Simulation summary

Crystal & Space group & Case & Theory & Remark & Result & experiment \\
\hline
Si$_2$CN$_4$ & Aea2 & -4.5% biaxial strain in the (010) plane, other dimensions held & HSE & - & average nearest-neighbour interatomic distance 1.478 Å; shortest Si–neighbor distance in the first coordination shell 1.683 Å; longest Si–neighbour distance in the first coordination sphere 1.707 Å & - \\
W$_2$TiMoSe$_8$ & Pmm2 & - & rev-vdW-DF2 & - & electronic DOS in a window of about ±0.4 eV centered on the Fermi energy 0.359 states/eV per atom & - \\
ordered Zn$_{0.2}$Cd$_{0.8}$Se & I-4 & - & PET-OMAD-S (machine-learned potential) & - & elastic constant C$_{44}$ 24.97 GPa; Poisson's ratio from the Hill-averaged bulk and shear moduli 0.354; polycrystalline P-wave velocity 3.694 km s⁻¹; polycrystalline shear wave velocity 1.757 km s⁻¹; θ$_D$^el 196.5 K & - \\
Ag$_2$NiGeSe$_4$ & I-4 & spins ferromagnetic & HISS & doubtful & calculated electronic band gap 1.54 eV & - \\
UFeGa$_5$ & P4/mmm & +3% uniaxial strain along [110] & GGA-PBEsol & doubtful & electronic DOS in a window of about ±0.2 eV centered on the Fermi energy 0.880 states/eV per atom; spin polarization near E$_F$ 6.63 %; maximum atom-resolved spin moment 1.282 Bohr magnetons; energy relative to the unstrained structure 6.786 meV/atom; uniaxial stress (tension positive) 4.159 GPa & - \\
CsCl-type PbS & - & at 1.5 GPa & vdW-DF3-opt1 & - & mean carrier speed at the Fermi energy 4.952 10⁵ m/s & - \\
Ir$_2$Pb$_5$ & C2/c & on the lattice of Ir2In5 & HSE & - & electronic DOS in a window of about ±0.4 eV centered on the Fermi energy 0.435 states/eV per atom & - \\
Y$_4$SeS$_4$ & C2/m & - & GGA-PBEsol & - & cell volume per atom 23.4 A^3/atom & - \\
La2CoAg & P4/mmm & - & r²SCAN & - & electronic DOS in a window of about ±0.2 eV centered on the Fermi energy 1.013 states/eV per atom; relative total energy (P21/m phase taken as zero) 66.18 meV/atom & - \\
U2Cu4Bi5 & I4/mmm & - & PBEsol+D3(BJ) & not the ground state & formation enthalpy 0.18 eV per atom & - \\
layered hexagonal MgMoN$_2$ & - & -0.5% uniaxial strain along [11-20] & LDA & - & cell volume per atom 9.3 A^3/atom & unstrained MgMoN2 (P63/mmc): volume 9.68 Å³/atom (298 K, diffraction) \\
TaVSe$_4$ & P2/m & - & rev-vdW-DF2 & - & cell volume per atom 21.1 A^3/atom & - \\
RhCu$_3$Ag$_2$ & Amm2 & - & PET-OMat-S (machine-learned potential) & without LO-TO splitting & maximum zone-center phonon frequency (no LO-TO splitting) 214 cm⁻¹ & - \\
SnSi$_6$C$_3$Ge$_4$ & R3m & - & r²SCAN & - & cell volume per atom 17.2 A^3/atom & - \\
A15 V3Pt & Pm-3n & -2% biaxial strain in the (001) plane & GGA-PBEsol & - & calculated electronic band gap 0.00 eV & unstrained V3Pt (Pm-3n): band gap 0 eV (a metal, no gap) \\
Y$_8$Te$_3$ & R-3m & at 8 GPa & GGA-PBEsol & - & cell volume per atom 26.7 A^3/atom & - \\
GdNdO$_2$ & R-3m & - & PBEsol+SOC & - & net spin moment 2.59 Bohr magnetons per atom & - \\
Co3Zn2B2 & Cmmm & spins alternating (001) planes & GGA-PBEsol & - & mass density 8.181 g/cm^3; average nearest-neighbour interatomic distance 2.086 Å & - \\
HfTa$_6$P$_4$ & P-6m2 & - & MACE-MPA-0 (machine-learned potential) & - & cell volume per atom 16.1 A^3/atom & - \\
Zn$_2$OCl$_2$ & Fddd & +1.5% uniaxial strain along [001] & mTASK & - & electron effective mass m* 0.38 m_0 & - \\
NbOI$_2$ & C2/m & - & r²SCAN+D3(BJ) & doubtful & hole effective mass (harmonic mean over directions) 1.700 m_0 & - \\
B$_5$PAs$_3$Sb & R3m & +3% biaxial strain in the (10-10) plane & r²SCAN & - & energy relative to the unstrained structure 25.90 meV/atom; avg. in-plane stress (+ = tension) 9.295 GPa & - \\
Li3MgRu4Zn4 & Cm & - & BLYP & - & electronic DOS in a window of about ±0.4 eV centered on the Fermi energy 0.506 states/eV per atom & - \\
Rb$_3$RhO$_4$ & I4/mmm & -3% uniaxial strain along [100], other dimensions held & v2-sregTM & - & electronic DOS in a window of about ±0.2 eV centered on the Fermi energy 0.332 states/eV per atom; spin polarization near E$_F$ 99.56 %; maximum atom-resolved spin moment 0.913 Bohr magnetons & - \\
NaLiZnS$_2$ & P3m1 & - & BLYP+D3 & - & electron effective mass m* 0.21 m_0 & - \\
BaSrNiVO6 & F-43m & - & GGA-PBEsol & - & net spin moment 0.09 Bohr magnetons per atom & - \\
TiSOCl$_6$ & P-1 & -1% biaxial strain in the (001) plane & SOGGA11 & - & hole effective mass (harmonic mean over directions) 2.979 m_0 & - \\
C$_3$Se$_8$ & P-1 & at 0.5 GPa & MACE-MPA-0+D3(BJ) (machine-learned potential) & - & cell volume per atom 23.2 A^3/atom & - \\
Ni12InSi3 & P4/mmm & - & SevenNet-0 (machine-learned potential) & - & elastic constant C$_{44}$ 67.79 GPa; Poisson's ratio from the Hill-averaged bulk and shear moduli 0.363; polycrystalline P-wave velocity 5.634 km s⁻¹; polycrystalline shear wave velocity 2.609 km s⁻¹; θ$_D$^el 390.1 K & - \\
CoI3 & C2/m & -0.8% uniaxial strain along [010] & r²SCAN+rVV10 & doubtful & hole effective mass (harmonic mean over directions) 1.247 m_0 & - \\
PtIn$_2$GeO$_6$ & R3 & +2.4% uniaxial strain along [0001] & GGA-PBEsol & - & energy relative to the unstrained structure 2.022 meV/atom; uniaxial stress (tension positive) 2.444 GPa & - \\
RuIrO$_4$ & Cmmm & +3% uniaxial strain along [010] & OFR2 & - & electronic DOS in a window of about ±0.2 eV centered on the Fermi energy 0.485 states/eV per atom; energy relative to the unstrained structure 11.89 meV/atom; uniaxial stress (tension positive) 12.03 GPa & - \\